Task: estimate the r2SCAN result for Mg3 O5 V2 in P21/m.
Answer: largest site-resolved magnetic moment 2.12 μB and energy gain of the FM state over the most stable alternative spin configuration -300 meV per magnetic atom

Q: What does r2SCAN give for Li13 N5 Ni2 in P6/mmm?
A: The largest site-resolved magnetic moment is 0.73 μB, the spontaneous magnetization is 0.11 T, the absolute spin polarisation at the Fermi level is 98 % and the energy gain of the FM state over the most stable alternative spin configuration is 0.0 meV per magnetic atom.

Task: estimate the HSE06 result for Li2 Ni2 O6 Te1 in Cm.
Answer: largest site-resolved magnetic moment 1.69 μB, spontaneous magnetization 0.00 T and energy gain of the FM state over the most stable alternative spin configuration -3 meV per magnetic atom

Q: What does r2SCAN give for Co8 In4 Y1 Zr3 in Pm-3m?
A: The largest site-resolved magnetic moment is 1.47 μB, the spontaneous magnetization is 0.00 T, the absolute spin polarisation at the Fermi level is 0.0 % and the energy gain of the FM state over the most stable alternative spin configuration is -157 meV per magnetic atom.

Q: What does r2SCAN+rVV10 give for Cl8 Re1 Sn1 in Immm (remark: the magnetic order is undecided)?
A: The largest site-resolved magnetic moment is 0.59 μB and the spontaneous magnetization is 0.05 T.

Task: estimate the r2SCAN result for Mn2 P2 Th1 in P21/m.
Answer: largest site-resolved magnetic moment 3.28 μB, spontaneous magnetization 0.00 T, absolute spin polarisation at the Fermi level 0.0 % and energy gain of the FM state over the most stable alternative spin configuration -118.5 meV per magnetic atom

Task: estimate the r2SCAN+rVV10 result for Ba1 Cl4 Cr1 in I4/mcm.
Answer: largest site-resolved magnetic moment 3.39 μB, spontaneous magnetization 0.00 T and energy gain of the FM state over the most stable alternative spin configuration -8 meV per magnetic atom

When CdVO3 (Pnma) is measured, the net moment is 0.2 μB/atom (roughly, at 2 K, by SQUID magnetometry, on a polycrystal).
Task: estimate the r2SCAN result for CdVO3 in Pnma.
Answer: largest site-resolved magnetic moment 0.71 μB, spontaneous magnetization 0.17 T and energy gain of the FM state over the most stable alternative spin configuration 1 meV per magnetic atom